Computed values

- Gd2W2O9 [P-1], at 600 K: r2SCAN phonon frequency below which 50% of the heat is carried for a grain size of 100 nm 50 cm⁻¹, phonon frequency below which 90% of the heat is carried for a grain size of 100 nm 378 cm⁻¹
- tetragonal Cd$_2$OS [I-42d]: r2SCAN average high-frequency dielectric constant ε$_∞$ 6.09
- orthorhombic LaWO$_4$Cl [Pnma]: r2SCAN (remark: has imaginary modes) lowest phonon frequency ω$_{min}$ (imaginary shown as negative) -67 cm⁻¹, maximum phonon frequency 1002 cm⁻¹
- NaMnAs [P4/nmm], at 600 K: r2SCAN phonon frequency below which 50% of the heat is carried for a grain size of 100 nm 69 cm⁻¹, phonon frequency below which 90% of the heat is carried for a grain size of 100 nm 155 cm⁻¹
- chalcopyrite InAlAs$_2$, As 3d, reference: arsenic, in space group 166: r2SCAN binding energy with respect to the top of the valence band 40.00 eV, binding energy shift ΔE$_B$ -1.70 eV, core-level shift excluding final-state screening -2.07 eV, core-hole screening contribution to the binding energy shift 0.37 eV
- orthorhombic barium tetraborate [Pmn2$_1$]: HSE06 optical dielectric constant 3.10, refr. index 1.76, double refraction 0.003, sub-bandgap reflectance 0.076, electronic polarisability 10.5 Å³ per formula unit; vs observed: BaB4O7 (P21/c): refractive index = 1.666 (powder, at 589 nm, greatest principal value, grain immersion in white light)
- ZnMnSe2 [P3m1], at 300 K: r2SCAN Λ$_{median}$ of heat-carrying phonons 92 nm, median v$_g$ of heat-carrying phonons 2.0 km/s, median lifetime of the phonons responsible for heat conduction 46 ps
- orthorhombic germanium dioxide [Ama2]: r2SCAN (remark: signs depend on the cell's orientation) ionic contribution to the Pockels coefficient r$_{42}$ -0.69 pm/V, ionic contribution to the Pockels coefficient r$_{13}$ 0.56 pm/V, ionic contribution to the Pockels coefficient r$_{51}$ 0.52 pm/V, ionic contribution to the Pockels coefficient r$_{23}$ -0.42 pm/V, ionic contribution to the Pockels coefficient r$_{33}$ -0.08 pm/V
- orthorhombic Na$_2$CuScF$_7$ [Pnma]: r2SCAN vibrational Helmholtz energy A$_{vib}$ at 50 K 48 meV atom⁻¹, vibrational Helmholtz energy A$_{vib}$ at 100 K 46 meV atom⁻¹, vibrational Helmholtz energy A$_{vib}$ at 200 K 33 meV atom⁻¹, vibrational Helmholtz energy A$_{vib}$ at 298 K 12 meV atom⁻¹, vibrational Helmholtz energy A$_{vib}$ at 600 K -95 meV atom⁻¹, vibrational Helmholtz energy A$_{vib}$ at 1000 K -293 meV atom⁻¹
- monoclinic CaSn$_2$F$_6$ [C2/c], evaluated at temperature T = 300 K: r2SCAN 3rd-order/2nd-order force ratio in percent for thermal displacements with classical statistics 22, four-phonon percentage of the total scattering rate of heat-carrying phonons 11, coherence contribution to lattice thermal conductivity in percent 35
- hexagonal HoAuIn [P-62m]: r2SCAN ħω_p,a 1.7 eV, c-axis plasma frequency 5.5 eV
- monoclinic magnesium sesquicarbide [C2/m], electrons in the conduction band: r²SCAN + spin-orbit coupling Seebeck coefficient α for a doping density of 1e+18/cm³ at 900 K -650 uV/K, Seebeck coefficient α for a doping density of 1e+19/cm³ at 900 K -454 uV/K, Seebeck coefficient α for a doping density of 1e+20/cm³ at 900 K -270 uV/K, Seebeck coefficient α for a doping density of 1e+21/cm³ at 900 K -131 uV/K